First-principles data

formula & symmetry & case & measured & functional & formation energy [eV per atom] \\
\hline
CaTm$_2$HfS$_6$ & R3, rhombohedral & - & - & r2SCAN & -2.2 \\
Pt2ZrAl & P63/mmc & - & - & r2SCAN & -1.2 \\
LiOH·H$_2$O & C2/m, monoclinic & - & formation enthalpy -188.77 kcal/mol for LiOH(H2O) (single crystal, 298 K) & r2SCAN & -1.4 \\
MgAl$_6$SiC$_4$O$_4$ & F$\bar{4}$3m, cubic & - & - & r2SCAN & -1.5 \\
ilmenite-type TiSnO3 & R-3 & - & - & r2SCAN & -2.5 \\
PbLu$_3$V$_4$O$_{16}$ & I$\bar{4}$2d, tetragonal & - & - & r2SCAN & -2.9 \\
YSnF7 & Imm2 & - & - & r2SCAN & -3.4 \\
ScAg2Al & Fm-3m & - & - & PBE & -0.3 \\
TlBiCl$_6$ & C2/m, monoclinic & - & - & vdW-DF3-opt2 & -0.9 \\
LiLaGe & Pnma, orthorhombic & - & - & r2SCAN & -0.8 \\
InOF & Fddd & - & - & r2SCAN+rVV10 & -2.3 \\
scheelite-type CaZnF$_4$ & - & - & - & r2SCAN & -3.4 \\
titanium tetrafluoride (TiF$_4$) & I4/mmm, tetragonal & - & TiF4 (amorphous): formation enthalpy -3.4188 eV/atom (298 K) & r2SCAN & -3.6 \\
LuCuOSe & P4/nmm & - & - & r2SCAN+rVV10 & -2.1 \\
LaThAl$_4$ & P6/mmm, hexagonal & - & - & r2SCAN & -0.5 \\
TmCuS2 & P2/m & - & - & r2SCAN & -1.6 \\
TlSc2InSe4 & R-3m & no spin & - & r2SCAN+rVV10 & -1.4 \\
ZrPd$_2$Au & I4/mmm, tetragonal & - & - & PBE & -0.7 \\
BaPtSi$_3$ & I4mm, tetragonal & - & - & PBE & -0.6 \\
CuZn & P4/nmm, tetragonal & - & CuZn (Pm-3m): formation enthalpy -23.9 kJ/mol & r2SCAN & -0.1 \\
NaAlGe$_2$O$_6$ & P2$_1$, monoclinic & - & - & r2SCAN & -2.2 \\
ThCuGeP & P4/nmm, tetragonal & - & - & r2SCAN & -0.8 \\
Ni$_9$Sn$_2$Bi$_2$ & I4mm, tetragonal & - & - & r2SCAN & 0.0 \\
ThRe2B2 & Fddd & - & - & r2SCAN & -0.3 \\